First-principles data

TaIr in P4/nmm by HSEsol -> calculated band gap 0.0 eV
Mg2BeSeTe2 in Imm2, -1.2% biaxial strain in the (010) plane by HSE06 -> calculated band gap 2.4 eV
GaGe in F-43m, on the lattice of SnGe by vdW-DF2 -> calculated band gap 0.0 eV
Ag2SiSe3 in Cc, at 6 GPa by HSE06 -> calculated band gap 2.2 eV
FeCuS2 in P-4m2, on the lattice of CuAlS2 by PBEsol+DMFT -> calculated band gap 0.0 eV [measured: unstrained FeCuS2 (I-42d): band gap = 0.53 eV]
AlIn6P7 in R3m by evGW@r²SCAN -> calculated band gap 1.7 eV
InGa3P2Sb2 in Cmm2, Cmm2 order by HSE06 -> calculated band gap 0.6 eV
cubic perovskite FeSrO3, spins 120° spiral by LDA -> calculated band gap 0.0 eV [measured: FeSrO3 (Pm-3m): band gap = 0.0 eV (film, ellipsometry)]
MgNa2SiS4 in I-42m by HSE06 -> calculated band gap 4.2 eV
D03 SnNi3, at 16 GPa by PBEsol -> calculated band gap 0.0 eV [measured: SnNi3 (P63/mmc) at ambient pressure: band gap = 0 eV (metallic, no gap)]
RuTa15 in Pm-3m by LDA -> calculated band gap 0.0 eV
Ga6AlN3As4 in Imm2 by r2SCAN -> calculated band gap 0.0 eV
VAu3 in Pm-3m, on the lattice of VPt3 by r²SCAN+rVV10 -> calculated band gap 0.0 eV
Tl2ScYSe4 in P-1, P2/m order by HSE06 -> calculated band gap 1.3 eV
SnGeS3, two-dimensional (2D) nanosheet by BLYP -> calculated band gap 2.1 eV
cubic perovskite MnCsCl3 by PBEsol+DMFT -> calculated band gap 4.3 eV